Computed values

GGA-PBE predicts that Al3PdRe6 (P4/mmm) has a ρ of 14.76 g/cm3, a decomposition energy (negative if stable) of 97 meV atom⁻¹, a cohesive energy E_c of 6.34 eV atom⁻¹ and a density of states at the Fermi level of 0.51 per eV per atom.

r²SCAN+rVV10 gives scandium oxyiodide (Pmmn) a V/N of 22.9 Å³/atom.

HSE06+D3 gives aluminum oxybromide (Pmmn) a calculated direct band gap of 5.98 eV, a ρ of 4.25 g/cm3 and a decomposition energy (negative if stable) of 56 meV atom⁻¹.

r2SCAN meta-GGA gives Be6Ni2CoFe (P4/mmm) a ρ of 5.50 g/cm3, a cohesive energy E_c of 4.41 eV atom⁻¹ and a density of states at the Fermi level of 0.321 per eV per atom.

r²SCAN+rVV10 gives Tl4BaTe3 (R-3m) a ρ of 7.55 g/cm3, a decomposition energy (negative if stable) of 22 meV atom⁻¹ and a cohesive energy E_c of 3.16 eV atom⁻¹.

r2SCAN meta-GGA gives PdCaF6 (R-3) a ρ of 3.80 g/cm3, a decomposition energy (negative if stable) of -84 meV atom⁻¹ and a cohesive energy E_c of 3.96 eV atom⁻¹. Experiment gives it a density of 3.8 g/cm³ (LiSbF6 type, direct density measurement).

r2SCAN meta-GGA predicts that SnCu4Pd2 (P4/nmm) has an E_form of -0.13 eV atom⁻¹.

r²SCAN+U gives Mn2O3(OH) (C2/m) a ρ of 4.61 g/cm3 and a decomposition energy (negative if stable) of -2 meV atom⁻¹.

r2SCAN meta-GGA predicts that Mn3Ba3O7 (C2/c) has a ρ of 6.03 g/cm3 and a cohesive energy E_c of 5.23 eV atom⁻¹.

r²SCAN+U gives Mn2Pb2O5 (Pnma) a maximum local magnetic moment of 3.39 μ_B, a μ_0M of 0.00 T and an E(lowest non-FM order) − E(FM) of -7 meV per magnetic atom.

r²SCAN+rVV10 gives RbSr2Cl5 (I4/mcm) a net magnetic moment μ of 0.00 μB per atom.

HSE06+D3 predicts that Hg3AsO4I (R3) has a calculated direct band gap of 2.85 eV, a ρ of 9.11 g/cm3 and a decomposition energy (negative if stable) of 52 meV atom⁻¹.

r²SCAN+rVV10 predicts that calcite-type gallium borate has a V/N of 8.5 Å³/atom. In experiments on GaBO3 (R-3c), the volume is 8.53 Å³/atom (100 K, diffraction).

HSE06 hybrid DFT predicts that Ge2H3I2Cl (P1) has a calculated direct band gap of 3.26 eV.

r²SCAN+rVV10 predicts that InZnLi3Si2 (Pmm2) has a ρ of 3.73 g/cm3, a decomposition energy (negative if stable) of 55 meV atom⁻¹ and a cohesive energy E_c of 2.91 eV atom⁻¹.

r2SCAN meta-GGA predicts that GaNa3GeO5 (Pna21) has a ρ of 3.58 g/cm3, a decomposition energy (negative if stable) of 5 meV atom⁻¹ and a cohesive energy E_c of 4.40 eV atom⁻¹.

r2SCAN meta-GGA predicts that Bi2MgCs4 (R-3m) has an E_form of -0.51 eV atom⁻¹.

r2SCAN meta-GGA gives Ca3Cs2Ge8 (C2/m) a V/N of 29.8 Å³/atom.

r2SCAN meta-GGA gives L21 GaMnRu2 a V/N of 13.2 Å³/atom.

r2SCAN meta-GGA gives CsCl-type InY a K_0 of 61 GPa.

r2SCAN meta-GGA gives copper(I) sulfate (Fddd) a ρ of 4.21 g/cm3, a decomposition energy (negative if stable) of 73 meV atom⁻¹ and a cohesive energy E_c of 4.13 eV atom⁻¹. In the lab, it shows a density of 3.605 g/cm³.

r2SCAN meta-GGA predicts that Ti5Ir3C (P63/mcm) has a net magnetic moment μ of 0.00 μB per atom.

r²SCAN+rVV10 predicts that BiTe2 (C2/m) has a V/N of 34.9 Å³/atom.

r2SCAN meta-GGA gives Fe3La2Ca3O12 (P-1) a V/N of 12.2 Å³/atom.